DFT results

Zn3SeTe2 [C222, No. 21], -1.5% equibiaxial strain in (001); HSE06; atomic volume 24 Å³ per atom
Hf5Mo2 [I4/mmm], on the lattice of Ti5Mo2; r²SCAN; mean NN distance 2.762 Å; mean first-shell distance at the Hf site 2.979 Å
TiCr2AlC2 [P63/mmc]; GGA-PBEsol; elastic stiffness coefficient c13 120.4 GPa; elastic stiffness coefficient c33 381.1 GPa; elastic stiffness coefficient c44 144.7 GPa; largest local spin magnetic moment μ_spin 0.585 μ_B; polycrystalline Poisson's ratio ν (Hill average) 0.196; longitudinal wave velocity of the polycrystalline aggregate 8.377 km/s
MgTaCo2 [Fm-3m, No. 225]; PET-OMat-S (machine-learned potential); longitudinal wave velocity of the polycrystalline aggregate 5.239 km/s; polycrystalline transverse sound velocity 2.821 km/s; θ_D from the mean sound velocity 392.3 K
USbSe [P4/nmm, No. 129]; GGA-PBEsol; crystallographic density D_x 10.31 g/cm³; mean NN distance 2.879 Å; unit-cell parameter a 4.097 Å; c lattice constant 8.422 Å; mean Sb-site bond distance (CN = 8) 3.066 Å [measured: a = 4.173, c = 8.681 Å (diffraction)]
CoNi3Cu2 [P3m1, No. 156]; EAM (force field); B_0 151 GPa
γ-lead tetragermanate, +3.6% axial strain in the [100] direction; GGA-PBEsol; energy difference ΔE with respect to the unstrained lattice 5.985 meV/atom; uniaxial stress (tension positive) 4.219 GPa
lanthanum zirconate [C2/m, No. 12], -3% equibiaxial strain in (001); GGA-PBEsol; electron effective mass 0.55 mₑ
In4PbGe3Te4 [Pm, No. 6], (001) biaxial strain, ε_∥ = +2.25%, ε_⊥ = 0; r²SCAN+rVV10; energy difference ΔE with respect to the unstrained lattice 8.285 meV/atom; average in-plane normal stress (+ tensile, − compressive) 1.754 GPa
PtTi [P213, No. 198]; r²SCAN; B_0 170 GPa
Mg4ZrAg5 [P4/mmm, No. 123], +1% equibiaxial strain in (110); vdW-DF3-opt1; density of states within about 0.2 eV of the Fermi energy 0.485 states/eV per atom
PtPd2Al [Fmmm, No. 69]; MACE-MPA-0 (machine-learned potential) (remark: without LO-TO splitting); highest Γ-point phonon frequency 309 cm⁻¹